## C2F6Zn [P2_1/c], 2 GPa
HSE06+BSE results
binding energy of the first direct exciton: 2.262 eV
first bright exciton energy E_X: 5.071 eV
n at 589 nm including e–h interaction: 1.625

## NbMoS4, sheet, +1% biaxial strain in its plane
GFN1-xTB (tight binding) results
D(E) averaged from about 0.2 eV below to about 0.2 eV above E_F: 0.892 states/eV per atom
strain energy per atom: 2.175 meV per atom
average in-plane stress (tensile positive): 0.888 N/m

## TaNbO5 [Pmc21]
PET-OMat-S (machine-learned potential) results
average volume per atom: 18.2 Å³/atom

## SrCaCoMoO6 [P4_2/m]
GAM results
remark: doubtful: it includes the strain energy of another functional's geometry
ΔE relative to the I-4 configuration: 5.948 meV per atom

## Ag3Rh3Ni6Al4 [Cm]
vdW-DF2 results
remark: doubtful: it includes the strain energy of another functional's geometry
formation energy per atom: -0.16 eV/atom

## In5GaSb6 [P3m1]
PET-OMAD-S+D3(BJ) (machine-learned potential) results
average volume per atom: 32.4 Å³/atom

## ordered CuVSe1.5S1.5 [Pm], uniaxial strain ∥ [001]: +0.75%
r2SCAN+D3(BJ) results
maximum distance from S to its first-shell neighbors: 2.400 Å
mean strain normal to the load axis: -0.260 %

## wurtzite InAs [P6_3mc], uniaxial strain ∥ [0001]: +3%
PBE0 results
calculated smallest valence-to-conduction band gap at the same k-point: 0.904 eV
lab value: InAs (wurtzite, P63mc): band gap 0.44 eV (nanostructure, 300 K, polarized photocurrent spectroscopy)

## γ-MoC, uniaxial strain ∥ [1-100]: +1%
LDA results
D(E) averaged from about 0.2 eV below to about 0.2 eV above E_F: 0.210 states/eV per atom
mean Fermi velocity ⟨v_F⟩: 5.767 10⁵ m/s
strain energy per atom: 1.895 meV per atom
uniaxial stress (+ tensile, − compressive): 6.107 GPa

## ordered Hf0.5Zr0.5V2 [Cm]
r2SCAN+SOC results
D(E) averaged from about 0.4 eV below to about 0.4 eV above E_F: 1.597 states/eV per atom

## Ag2CdSnTe4 [I-42m]
PBEsol results
formation energy per atom: -0.16 eV/atom

## Nb4InGaC2 [P-6m2], -2.4% biaxial strain in the (0001) plane
PET-MAD-S 1.6 (machine-learned potential) results
strain energy per atom: 15.20 meV per atom
⟨σ_∥⟩ (tension positive): -6.985 GPa

## ordered In0.5Al0.5BSb2 [I-42m]
MACE-MPA-0 (machine-learned potential) results
remark: doubtful: it relaxed to a cell whose proportions differ from the given one's by over 8%
elastic stiffness c44: 27.78 GPa
Poisson's ratio from the Hill-averaged bulk and shear moduli: 0.353
empirical-model Hv: 3.045 GPa
longitudinal sound velocity v_l (polycrystalline): 4.037 km s⁻¹
transverse wave speed c_T in a polycrystalline solid: 1.922 km s⁻¹
elastic Debye temperature θ_D: 220.9 K

## SiMnSe4 [C2/m]
rVV10 results
D(E) averaged from about 0.2 eV below to about 0.2 eV above E_F: 0.241 states/eV per atom
DOS spin polarization near E_F: -9.53 %
G_Hill: 20.76 GPa
VRH-averaged elastic modulus E: 53.26 GPa
maximum local spin moment: 2.846 μB
Poisson's ratio from the Hill-averaged bulk and shear moduli: 0.283

## Mg3Cd3S4Se2 [P3m1], biaxial ε_∥ = +1.5%, (0001) plane
PET-OMat-S (machine-learned potential) results
strain energy per atom: 3.043 meV per atom
⟨σ_∥⟩ (tension positive): 1.235 GPa

## beta-V2O5, uniaxial strain ∥ [010]: +3%
MACE-MPA-0+D3(BJ) (machine-learned potential) results
average volume per atom: 11.7 Å³/atom
lab value: unstrained V2O5 (Pmmn): volume 12.91 Å³/atom (diffraction)

## AlWTiHf2N5 [Imm2], uniaxial strain ∥ [010]: -2%
WC results
D(E) averaged from about 0.2 eV below to about 0.2 eV above E_F: 0.367 states/eV per atom

## Sc6MoO12 [R-3]
PBEsol results
formation energy per atom: -3.31 eV/atom

## C6H2B2Cl2S4 [P-1], 2 GPa
GW (G0W0 from r2SCAN) results
calculated band gap: 4.52 eV

## BaGe3O4 [P-62c]
r2SCAN results
average electron effective mass: 0.53 m_e

## ordered Sr0.5Ca0.5Co2C2 [I422]
HSE06 results
remark: doubtful: it includes the strain energy of another functional's geometry
formation energy per atom: 0.46 eV/atom

## Bi6Se4S2Te3 [P-1]
GFN1-xTB (tight binding) results
average volume per atom: 26.5 Å³/atom

## NaAu3ZrTe4 [P-42m], biaxial ε_∥ = -2.4%, (100) plane
PBEsol results
calculated smallest valence-to-conduction band gap at the same k-point: 0.700 eV

## B2PN [I-42d]
WC results
direction-averaged hole mass m_h (harmonic mean): 0.755 m_e

## La4AsS7 [P-4m2]
HSE06 results
average volume per atom: 22.7 Å³/atom

## XeF4 [I4/m]
rVV10 results
elastic stiffness c13: 5.89 GPa
elastic stiffness c33: 31.21 GPa
elastic stiffness c44: 5.19 GPa
Poisson's ratio from the Hill-averaged bulk and shear moduli: 0.279

## C7H6FN3O4S2 [P1], +2.4% equibiaxial strain in (001), other strain components zero
HSE06+D3 results
calculated band gap: 4.67 eV

## Co4LiGaGe2 [P4/mmm]
SCAN results
D(E) averaged from about 0.2 eV below to about 0.2 eV above E_F: 0.562 states/eV per atom

## Ni2Cu3 [Immm], +2% equibiaxial strain in (100), other strain components zero
HISS results
calculated band gap: 0.00 eV

## C3H9In [P4_2/n], 3 GPa
HSE06+D3(BJ) results
lowest optical phonon frequency at Γ (imaginary shown as negative): -127.8 cm^-1

## ZnTl3AsSe4 [P1], biaxial ε_∥ = -1%, (001) plane
HSE06 results
unit-cell parameter a: 5.911 Å
lattice constant b: 7.180 Å
cell length c: 7.350 Å
mass density: 6.802 g cm⁻³
average nearest-neighbor distance: 2.555 Å
minimum distance from Tl to its nearest neighbors: 2.639 Å

## CdRuNi2C [P4/mmm], +3% uniaxial strain along [100]
HSE06 results
calculated band gap: 0.00 eV